| formula | space group | case | functional | remark | E_vac − E_CBM [eV] | experimental value |
|---|---|---|---|---|---|---|
| ordered Ga₀.₆Al₀.₄Sb(100) surface | C2, #5 | 19.4 Å thick film | DFT-PBEsol | - | 4.21 | - |
| AlCl₃ | R3̄, #148 | two-dimensional structure, 1 ML | r²SCAN+D3(BJ) | - | 1.97 | - |
| La2AgP2O | C2/m | (110) surface, 8.0 Å film | DFT-HSE06 | - | 2.19 | - |
| ordered GaSe₀.₇₅S₀.₂₅ | C2/m, #12 | two-dimensional structure, 3-layer slab | HSE06+D3(BJ) | doubtful | 3.56 | - |
| RbNaTeBr₆(112̄0) surface | P312, #149 | 11.0 Å thick film | DFT-r2SCAN | - | 5.19 | - |
| Rb₂HgO₂(110) surface | I4/mmm, #139 | 11.6 Å thick film | PBEsol+D3(BJ) | - | 1.76 | - |
| SnBr2 | P-3m1 | sheet, 4 layers | HSEsol | - | 4.25 | - |
| ordered Cs₀.₅Na₂.₅Bi(112̄0) surface | P3m1, #156 | 13.6 Å thick film | N12-SX | - | 2.81 | - |
| Pb₂SnS₂Te(101̄0) surface | P3̄m1, #164 | 11.1 Å thick film | DFT-PBEsol | doubtful: the cell's symmetry or starting geometry may have kept it from a lower structure | 4.04 | - |
| Bi₂In₃SbTe₉ | - | two-dimensional structure | r²SCAN+rVV10+SOC | doubtful | 4.97 | - |
| Mg2SiO4 | Fddd | (010) surface, 4.7 Å film | r²SCAN+D3(BJ) | - | 3.25 | - |
| CdZn4S4Se | I-4m2 | (100) surface, 5.8 Å film | r²SCAN+D4 | - | 3.59 | - |
| K₂LiScCl₆(100) surface | I4/m, #87 | 10.3 Å thick film | DFT-HSE06 | - | 2.94 | - |
| CuBSe₂(010) surface | Pna2₁, #33 | 7.3 Å thick film | N12-SX | - | 3.07 | - |
| ordered Cd₀.₂₅Hg₀.₅Zn₀.₂₅S(100) surface | I4̄2m, #121 | 14.3 Å thick film | DFT (LDA) | - | 5.63 | - |
| SnS₂(110) surface | I4̄2d, #122 | 8.1 Å thick film | DFT-HSE06 | - | 4.54 | SnS2 (P-3m1): electron affinity = 4.16 eV (single crystal, 300 K, slight surface contamination, possible band bending, XPS and IPES) |
| AgAuTe | C2/m | (001) surface, 5.6 Å film | DFT-HSE06 | doubtful | 5.00 | - |
| KRhSe₂(101̄0) surface | P3̄m1, #164 | 9.9 Å thick film | DFT-r2SCAN | - | 3.72 | - |
| ScCuSnSe2Te | Cmcm | (110) surface, 11.3 Å film | DFT-PBEsol | - | 4.48 | - |
| wurtzite InBi(112̄0) surface | - | 7.1 Å thick film | DFT-HSE06 | - | 3.86 | - |
| CdHgOSe(100) surface | Pca2₁, #29 | 16.7 Å thick film | HSE12s+SOC | doubtful: this k-mesh is coarse for a metal | 4.99 | - |
| SnPtO4 | C2/m | sheet, 2 layers | rVV10 | - | 5.61 | - |
| Ba₂MgS₂I₂(100) surface | I4/mmm, #139 | 5.0 Å thick film | DFT-PBEsol | - | 2.48 | - |
| K3CrH6 | Fm-3m | (110) surface, 5.9 Å film | DFT-r2SCAN | - | 1.02 | - |
| Mg₅ZnO₆(110) surface | P4̄m2, #115 | 7.9 Å thick film | DFT-r2SCAN | - | 2.82 | - |
| TiSnPtS6 | R3 | sheet, 2 layers | HSEsol | doubtful: the cells may differ in a second way, such as a distortion that only some of them made, so their differences needn't come from the stated change | 5.40 | - |
| HfTe(112̄0) surface | P6̄m2, #187 | 7.4 Å thick film | TM | - | 3.57 | - |
| double perovskite Ca₂ScSbO₆(010) surface | - | 8.5 Å thick film | DFT-r2SCAN | - | 3.59 | - |
| SnSe | P2₁/m, #11 | two-dimensional structure, 4-layer slab | r²SCAN+rVV10 | doubtful: the cells may differ in a second way, such as a distortion that only some of them made, so their differences needn't come from the stated change | 3.59 | SnSe (orthorhombic (GeS-type, Pnma)): electron affinity = 4.03 eV ((100) face, photoemission plus optical absorption) |
| AsSeCl | P3m1, #156 | two-dimensional structure, 2-layer slab | r²SCAN+D3(BJ) | doubtful | 4.02 | - |
| InAs(001) surface | P4₂/mnm, #136 | 6.5 Å thick film | DFT-PBEsol | - | 4.67 | InAs (F-43m): electron affinity = 4.9 eV |
| CsCdInP₂(100) surface | C2/m, #12 | 13.7 Å thick film | DFT-r2SCAN | - | 2.64 | - |